Computed values

With r2SCAN0, we obtain for CaSi2B2O8 (Pnma) an εs of 7. Experiment gives it a static permittivity of 6.74 (by parallel-plate capacitance, on a single crystal).